Calculated properties

Q: What does DFT-PBEsol give for rorisite (CaFCl) (P4/nmm)?
A: The lowest optical phonon frequency at Γ (imaginary shown as negative) is 140.6 1/cm, the average high-frequency dielectric constant is 3.150, the directionally averaged long-wavelength refractive index is 1.775 and the birefringence (n_e − n_o) is -0.032.
In the lab, it shows a refractive index of 1.668 (at 589 nm, in the basal plane).

Task: estimate the DFT-PBEsol result for zirconium disilicide (ZrSi2) (Cmcm) ((001) in-plane biaxial strain of +1%, no out-of-plane cell relaxation).
Answer: mean density of states in a window of roughly ±0.2 eV centred on E_F 0.237 states/eV per atom, energy relative to the unstrained structure 3.071 meV atom⁻¹ and mean in-plane stress σ_∥ (positive = tensile) 2.910 GPa

Q: What does DFT (r2SCAN) give for NbTaC2 (P-6) (under uniaxial strain of +2.25% in the [0001] direction)?
A: The calculated electronic band gap is 0.00 eV.

Task: estimate the DFT (LDA) result for gallium mononitride (GaN) (P6_3/mmc).
Answer: volumetric mass density 7.413 g/cm^3, average distance from each atom to its closest neighbor 2.110 angstrom, a 2.944 angstrom, lattice constant c 4.997 angstrom and shortest Ga–X distance (X any atom) 2.110 angstrom
Experimentally, GaN (hexagonal, P63mc) has a density of 6.07 g/cm³.